DFT (PBEsol) predicts that a sheet of MoReS4 has a density of states within about 0.2 eV of the Fermi level of 0.550 states/eV per atom. DFT (PBE) gives cubic CuPtNiGa (space group F-43m) a formation energy of -0.34 eV/atom. DFT (PBEsol) gives trigonal InGaAlAs3 (space group P3m1) a calculated band gap of 0.16 eV. DFT-LDA predicts that W4SSe7 (space group P3m1) (-1% uniaxial strain along [11-20]) has a hole mass (harmonic mean over directions) of 0.953 m_e. DFT (PBEsol) gives KMgHBr2 (space group Pmmm) (on the lattice of RbMgHBr2) a lowest optical phonon at the zone centre (negative if imaginary) of 64.95 cm⁻¹, a mean electronic relative permittivity of 3.333 and a long-wavelength refractive index (mean over directions) of 1.826. DFT (PBE) predicts that Mn2AlB2 MAB phase (space group Cmmm) has a density of states within about 0.2 eV of the Fermi level of 0.495 states/eV per atom, a spin polarisation near the Fermi level of 38.93 % and a largest spin moment on one atom of 0.448 μB. In experiments on it, the ordered moment is 0.71 μB (for Mn, at 1.6 K, by neutron diffraction). DFT (PBEsol) gives trigonal InScN2 (space group P3m1) an elastic constant C13 of 115.1 GPa, an elastic constant C33 of 111.8 GPa and an elastic constant C44 of 60.54 GPa. DFT (PBE) gives trigonal ZrSi3C2Ge2 (space group P3m1) a formation energy of 0.08 eV/atom.